First-principles data

## Ni₅PtMn₂ (Pmmm, #47)
PET-OMat-S (machine-learned potential) results
minimum optical phonon frequency ω_min at the Γ point (imaginary modes negative): 120.8 1/cm

## Ag2Se (Fm-3m), -1.2% biaxial strain in the (001) plane
PET-OMAD-S (machine-learned potential) results
minimum optical phonon frequency ω_min at the Γ point (imaginary modes negative): 69.36 1/cm

## tungsten disulfide (P6₃/mmc, #194), +1.5% strain applied along the [11̄00] axis
PBE+D3(BJ) results
minimum optical phonon frequency ω_min at the Γ point (imaginary modes negative): 29.19 1/cm
average ε∞: 11.68
n∞ (orientational average): 3.418
experiment: unstrained WS2 (3R, R3m): electronic permittivity = 6.8 (along c, 77 K, derived from reflectance at 0.83 um, liquid-nitrogen temperature); unstrained WS2 (layered, uniaxial, P63/mmc): refractive index = 2.44 (at 1550 nm, along c, spectroscopic ellipsometry)

## ordered Cd₀.₅Hg₀.₅Se₀.₂₅Te₀.₇₅ (Pmm2, #25)
SevenNet-0 (machine-learned potential) results
minimum optical phonon frequency ω_min at the Γ point (imaginary modes negative): 22.84 1/cm